Calculated properties

According to optB86b-vdW, Sr₂PdGa [R3m] has a heat of formation of -0.54 eV/atom.
At the DFT-r2SCAN level, UMn [Fd3̄m] shows a bulk modulus of 97 GPa.
At the DFT-r2SCAN level, the (11-23) surface of SrLaAl [P63/mmc] shows a surface energy σ of 0.78 J/m².
According to DFT-PBEsol, CrB-type ScGa has an elastic shear modulus of 42 GPa and a Young's modulus of 109 GPa.
According to DFT-r2SCAN, UCoSn [P6̄2m] has a net magnetic moment μ of 0.71 μ_B/atom. Experiment gives it a saturation moment per atom of 0.4033 μB.
At the DFT-r2SCAN level, the (112) surface of Pt15AlSn4 [P4/mmm] shows a surface energy σ of 1.67 J/m².
According to DFT-r2SCAN, Ti₄₇MoIn₁₆ [Cm] has an elastic shear modulus of 44 GPa and a Young's modulus of 115 GPa.
At the DFT-HSE06 level, Cs₃MgF₅ [P4/mmm] shows a theoretical energy gap of 7.83 eV.